Computed values

Calculations on ferroelectric KH2PO4 with HSE06 yield a computed bandgap of 7.42 eV. Experiment gives KH2PO4 (I-42d) a band gap of 6.95 eV (298 K). With r2SCAN+rVV10, we obtain for CuGeP (Cc) a computed bandgap of 0.00 eV. Calculations on BiNbO4 (P2_13) with HSE06 yield a computed bandgap of 5.59 eV. Experimentally, BiNbO4 (phase not stated) has a band gap of 3.5 eV. Calculations on Ba2NiAs2 (Cmcm) with HSE06 yield a computed bandgap of 0.00 eV. With r²SCAN, we obtain for Fe2AgGe (Pmn2_1) a computed bandgap of 0.00 eV. With HSE06, we obtain for troilite (FeS) (P-62c) a computed bandgap of 2.32 eV. When it is measured, the band gap is 0.04 eV (hexagonal troilite). With r2SCAN+rVV10, we obtain for Mg2Ga2PN5 (Pna21) a computed bandgap of 3.64 eV. With r2SCAN+rVV10, we obtain for Sn2GeO6 (Pbcn) a computed bandgap of 2.15 eV. With HSE06, we obtain for NaSrP (P4/nmm) a computed bandgap of 1.85 eV. With HSE06, we obtain for Sr2Zn2SnN4 (R-3m) a computed bandgap of 1.53 eV. With r2SCAN+rVV10, we obtain for KPbP (P3m1) (spin-paired calculation) a computed bandgap of 0.76 eV. Calculations on AlHf2O3 (P-1) with r²SCAN yield a computed bandgap of 0.00 eV.